Simulation summary

With SevenNet-l3i5 (machine-learned potential), we obtain for rhombohedral ordered ZnS0.5Se0.5 (space group R3m) a cell volume per atom of 22 Å³/atom. As measured, ZnS (F-43m) has a longitudinal speed of sound of 5.38 km/s (sphalerite, isotropic polycrystalline average), a transverse speed of sound of 2.776 km/s (295 K, Voigt-Reuss-Hill average of measured elastic constants) and a Debye temperature of 339 K (zincblende, calorimetric, low-temperature limit). With Stillinger-Weber (force field), we obtain for sphalerite (ZnS) a speed of sound (longitudinal, polycrystalline) of 5.136 km s⁻¹, a vt (polycrystal) of 2.309 km s⁻¹ and a θD^el of 286.8 K. Calculations on orthorhombic HfTi2VO8 (space group Cmmm) with DFT-PBEsol (remark: doubtful: the average over energy may be far from the value at the Fermi level itself, and can even change the other way) yield an average DOS within approximately ±0.4 eV of the Fermi level of 0.269 states/eV per atom and a spin polarization P close to the Fermi level of 92.51 %. With rigid-ion Morse (force field), we obtain for orthorhombic ordered Mg0.4Zn0.6O (space group Imm2) (+2% [100] uniaxial strain) a cell volume per atom of 12 Å³/atom. Calculations on trigonal PdInSn2 (space group P-3m1) ((10-10) in-plane biaxial strain of +1.2%) with PET-OMat-S (machine-learned potential) yield a cell volume per atom of 25 Å³/atom. With DFT (LDA), we obtain for trigonal B3P2As (space group P3m1) a ΔHf of -0.3 eV per atom. As measured, NaBr (Fm-3m) has a = 5.973 Å (rock salt) and a density of 3.203 g/cm³ (cubic, 298 K). Calculations on rock-salt NaBr (space group Fm-3m) with DFT-PBE yield a lattice constant a of 6.022 Å, a mass density of 3.129 g/cm³, a mean NN distance of 3.011 Å, a d_min(Na–first shell) of 3.011 Å and a d_max from Na to its first coordination shell of 3.011 Å. With DFT-r2SCAN, we obtain for γ-Ge3N4 (space group Fd-3m) (+1.5% biaxial strain in the (001) plane) a cell volume per atom of 10 Å³/atom. As measured, unstrained Te (P3121) has a volume of 33.94 Å³/atom (diffraction). With PBE+rVV10L, we obtain for trigonal Te (space group P3221) (+3.6% uniaxial strain along [0001]) a cell volume per atom of 33 Å³/atom. Calculations on Co2InSb (space group P21) (+1.5% uniaxial strain along [001]) with PET-MAD-S 1.6 (machine-learned potential) yield a cell volume per atom of 15 Å³/atom. With DFT-PBEsol, we obtain for tetragonal Ca2SbVO6 (space group I4/m) an average DOS within approximately ±0.2 eV of the Fermi level of 0.486 states/eV per atom, a spin polarization P close to the Fermi level of 99.26 % and a largest atomic spin magnetic moment of 1.762 μB. Measurements on unstrained SrTiO3 (Pm-3m) find a volume of 11.91 Å³/atom (diffraction). Calculations on rhombohedral SrTiO3 (space group R3m) ((11-20) in-plane biaxial strain of +2.25%) with DFT-PBE yield a cell volume per atom of 13 Å³/atom. With DFT (LDA), we obtain for tetragonal ordered Sn0.5Ge0.5O2 (space group P-421m) a hole effective mass (harmonic mean over directions) of 1.469 m_0. With MACE-MPA-0+D3(BJ) (machine-learned potential), we obtain for In4Se3S (space group P3m1) (+1% biaxial strain in the (0001) plane) a cell volume per atom of 30 Å³/atom. In the lab, Ni3Fe (Cu3Au type, Pm-3m) shows a saturation moment per atom of 1.2 μB (0 K, ordered state). Calculations on Ni3Fe (space group Pmmn) with DFT-r2SCAN yield a net spin moment of 1.2 μ_B/atom. Calculations on orthorhombic ordered Hf0.5Zr0.5NbO4 (space group Amm2) ((001) in-plane biaxial strain of +2%) with DFT-PBEsol (remark: doubtful: the average over energy may be far from the value at the Fermi level itself, and can even change the other way) yield an average DOS within approximately ±0.4 eV of the Fermi level of 0.552 states/eV per atom.